{"formula": "tetragonal K3NbO8", "sg": "I-42m", "case": "biaxially strained by -2% in the (110) plane", "xc": "PBEsol", "CBM effective mass [mₑ]": 2.13}
{"formula": "B2 CoAl", "sg": "Pm-3m", "case": "at 6 GPa", "xc": "r²SCAN", "atomic volume [Å^3/atom]": 10.9}
{"formula": "tetragonal TiNiAl2", "sg": "I4/mmm", "case": "under uniaxial strain of +1.5% in the [001] direction", "xc": "PBE", "mean lateral strain ε_lat [%]": -0.735}
{"formula": "rhombohedral TaAlW5Mo", "sg": "R3m", "xc": "PBEsol", "electronic density of states near the Fermi level (within about 0.2 eV) [states/eV per atom]": 0.653}
{"formula": "Zr2WSiO8", "sg": "R3m", "case": "+1.5% uniaxial strain along [0001]", "xc": "PBEsol", "atomic volume [Å^3/atom]": 26.0}
{"formula": "orthorhombic NaSeH", "sg": "Pbcm", "experiment": "NaSeH (phase not stated): formation enthalpy = -27.8 kcal/mol (298 K)", "xc": "SevenNet-l3i5 (machine-learned potential)", "ΔE_f [eV/atom]": -0.55}
{"formula": "tetragonal In2PAs", "sg": "P-4m2", "xc": "LDA", "frequency of the lowest Γ-point optical mode (negative values denote imaginary frequencies) [cm^-1]": 56.83}
{"formula": "cubic Ba2YNbO6", "sg": "Fm-3m", "experiment": "band gap = 3.8 eV (powder, diffuse reflectance)", "xc": "PBEsol", "theoretical bandgap energy [eV]": 2.92}
{"formula": "orthorhombic MnGeO4", "sg": "Cmmm", "case": "biaxially strained by +1% in the (001) plane", "xc": "PBE", "hole effective mass (harmonic mean over directions) [mₑ]": 1.611, "maximum site-projected spin moment [μ_B]": 2.608, "strain energy per atom [meV atom⁻¹]": 1.888, "average in-plane normal stress (+ tensile, − compressive) [GPa]": 3.491}
{"formula": "rutile VO2", "sg": "P42/mnm", "xc": "revTPSS", "magnetization M [μ_B/atom]": 0.33}
{"formula": "cubic perovskite TlMnF3", "case": "+2.25% strain along the [001] axis, no transverse cell relaxation", "experiment": "unstrained TlMnF3 (cubic perovskite, Pm-3m): ordered moment = 4.9 μB (for Mn, 4.2 K, neutron diffraction)", "xc": "LDA", "hole effective mass (harmonic mean over directions) [mₑ]": 3.132, "maximum site-projected spin moment [μ_B]": 4.774}
{"formula": "Sn4S5Se3", "sg": "R3m", "xc": "r²SCAN", "CBM effective mass [mₑ]": 0.37}
{"formula": "YSc2GaN4", "sg": "R3m", "xc": "PET-MAD-S 1.6 (machine-learned potential)", "remark": "without LO-TO splitting", "ω_max(Γ) [cm^-1]": 672}
{"formula": "tetragonal RbScCuN2", "sg": "P-4m2", "xc": "SevenNet-0 (machine-learned potential)", "remark": "without LO-TO splitting", "ω_max(Γ) [cm^-1]": 476}
{"formula": "Fe7Pd", "sg": "Cmmm", "xc": "optB88-vdW", "magnetization M [μ_B/atom]": 2.14}
{"formula": "trigonal W4Se7Te", "sg": "P3m1", "case": "biaxially strained by -4.5% in the (0001) plane", "xc": "PET-MAD-S 1.6+D3(BJ) (machine-learned potential)", "atomic volume [Å^3/atom]": 19.9}